Computed values

1. Re2Ta (P-3m1): PBE volume per atom 16 Å³/atom
2. tetragonal SrC2 (I4/mmm): PBE volume per atom 19 Å³/atom; vs experiment: volume = 19.09 Å³/atom (diffraction)
3. B3 BeSe, P = 5 GPa: LDA volume per atom 16 Å³/atom
4. AlGa2N4Sb (P-4m2): PBEsol volume per atom 13 Å³/atom
5. KI (Fm-3m): LAK volume per atom 44 Å³/atom; vs experiment: volume = 43.78 Å³/atom (diffraction)
6. hexagonal close-packed Lu, [0001] axis strained uniaxially by +2%: PET-OMAD-S (machine-learned potential) volume per atom 27 Å³/atom; vs experiment: unstrained Lu (P63/mmc): volume = 29.50 Å³/atom (diffraction)
7. zinc-blende GaAs (F-43m), +2.4% biaxial strain in the (001) plane: PBEsol volume per atom 23 Å³/atom; vs experiment: unstrained GaAs (F-43m): volume = 22.59 Å³/atom (diffraction)
8. Ta (Im-3m), +3% equibiaxial strain in (001): optB88-vdW volume per atom 18 Å³/atom; vs experiment: unstrained Ta (Im-3m): volume = 18.06 Å³/atom (diffraction)
9. α-Li2O, +2.4% equibiaxial strain in (111): PBE+D3 volume per atom 8 Å³/atom; vs experiment: unstrained Li2O (Fm-3m): volume = 8.19 Å³/atom (diffraction)
10. tetragonal PbTiO3 (P4mm), -1.6% biaxial strain in the (001) plane: PBE+U volume per atom 13 Å³/atom; vs experiment: unstrained PbTiO3 (P4mm): volume = 12.66 Å³/atom (90 K, diffraction)
11. antifluorite Li2S (Fm-3m), at 3 GPa: PET-OMAD-S (machine-learned potential) volume per atom 14 Å³/atom; vs experiment: Li2S (Fm-3m) at ambient pressure: volume = 15.62 Å³/atom (diffraction)
12. zinc-blende ZnS (F-43m): PBEsol volume per atom 19 Å³/atom; vs experiment: volume = 20.51 Å³/atom (diffraction)
13. AsIn2P (P3m1): PBE+D4 volume per atom 27 Å³/atom
14. C2SiTi (P3m1), [0001] axis strained uniaxially by -1%: LDA volume per atom 11 Å³/atom
15. cubic BaCl2: LDA volume per atom 30 Å³/atom; vs experiment: volume = 32.95 Å³/atom (diffraction)
16. AlRu4Ti3 (Im-3m): MACE-MPA-0 (machine-learned potential) volume per atom 14 Å³/atom
17. OZn (F-43m), [111] axis strained uniaxially by -4.5%: Tersoff (force field) volume per atom 12 Å³/atom; vs experiment: unstrained OZn (P63mc): volume = 11.90 Å³/atom (298 K, diffraction)
18. AlB2-type B2Zr, P = 5 GPa: r2SCAN volume per atom 10 Å³/atom; vs experiment: B2Zr (P6/mmm) at ambient pressure: volume = 10.18 Å³/atom (diffraction)
19. NbP2 (C2/m): PBEsol volume per atom 16 Å³/atom
20. 3C-CSi, [110] axis strained uniaxially by +1.6%: EDIP (force field) volume per atom 10 Å³/atom; vs experiment: unstrained CSi (F-43m): volume = 10.35 Å³/atom (diffraction)
21. AlBaGeH (P3m1), +2% equibiaxial strain in (0001): PBEsol volume per atom 21 Å³/atom; vs experiment: unstrained AlBaGeH (P3m1): volume = 21.32 Å³/atom (300 K, diffraction)
22. SiRuGe (P4/nmm): PBEsol volume per atom 15 Å³/atom
23. rocksalt LaS (Fm-3m), +2% equibiaxial strain in (001): PBE+D3(BJ) volume per atom 25 Å³/atom; vs experiment: unstrained LaS (Fm-3m): volume = 24.24 Å³/atom (diffraction)
24. Al3Ir (P63/mmc), -1.5% equibiaxial strain in (0001): r2SCAN volume per atom 15 Å³/atom